According to r²SCAN, As1 Cd1 Sb1 [Pna21] has a G of 19 GPa and an elastic modulus of 49 GPa. According to r²SCAN, Al2 Ca1 Pt2 [I4/mmm] has a G of 33 GPa and an elastic modulus of 91 GPa. At the r²SCAN level, Ga2 Ge1 O5 [P2/m] shows a G of 89 GPa and an elastic modulus of 231 GPa. According to r²SCAN, B1 Ca2 Cl1 N2 [R-3m] has a G of 24 GPa and an elastic modulus of 65 GPa. At the r²SCAN+rVV10 level, Hf1 Li1 Pt1 Tl1 [F-43m] shows a G of 60 GPa and an elastic modulus of 157 GPa. At the r²SCAN+rVV10 level, K2Cu3Se3 [P63/mcm] shows a G of 16 GPa and an elastic modulus of 43 GPa. At the r²SCAN+U level, Cu1 O4 V1 Zn1 [Imma] shows a G of 58 GPa and an elastic modulus of 158 GPa. At the GGA-PBEsol level, LiCa2AlSi2 [Ibam] shows a G of 38 GPa and an elastic modulus of 92 GPa. According to r²SCAN, BeAl2O4 (beryllium aluminum oxide) [Fd-3m] has a G of 167 GPa and an elastic modulus of 402 GPa. Measurements on BeAl2O4 (Pnma) find a shear modulus of 160 GPa (single crystal, aggregate average of measured single-crystal elastic constants) and a Young's modulus of 446 GPa. According to r²SCAN+rVV10, In2 S4 Sc1 [Cmmm] has a G of 33 GPa and an elastic modulus of 85 GPa. At the r²SCAN level, Li2 Na5 Te2 [P4/nmm] shows a G of 9 GPa and an elastic modulus of 22 GPa. At the r²SCAN+U level, Nb2 O4 V1 [P1] shows a G of 77 GPa and an elastic modulus of 198 GPa. According to r²SCAN+U, NaNiO2 [C2/m] has a G of 79 GPa and an elastic modulus of 194 GPa. At the r²SCAN level, Al4 C4 Mg3 S1 [R-3m] shows a G of 87 GPa and an elastic modulus of 213 GPa. At the r²SCAN+rVV10 level, Al4 As2 Ge1 K2 Si1 [P3m1] shows a G of 32 GPa and an elastic modulus of 78 GPa. According to r²SCAN, Al2S3 (aluminium sulphide) [R-3c] has a G of 60.4 GPa and an elastic modulus of 152 GPa. At the r²SCAN+rVV10 level, schafarzikite-type zinc antimonite shows a G of 17 GPa and an elastic modulus of 46 GPa. According to r²SCAN, GaGe2Si2As [P3m1] has a G of 58 GPa and an elastic modulus of 140 GPa. According to r²SCAN, Cu2SCl [P-3m1] has a G of 12 GPa and an elastic modulus of 32 GPa. At the r²SCAN level, MoAlP [P4/nmm] shows a G of 139 GPa and an elastic modulus of 334 GPa. At the r²SCAN level, TlPO3 [P-421c] shows a G of 7 GPa and an elastic modulus of 20 GPa. According to r²SCAN+rVV10, Au3 La3 Sb4 [I-43d] has a G of 43 GPa and an elastic modulus of 109 GPa. According to r²SCAN, N1 W7 [I4/m] has a G of 138 GPa and an elastic modulus of 359 GPa. At the r²SCAN level, O6 Sn3 Ti1 [R3] shows a G of 21 GPa and an elastic modulus of 51 GPa.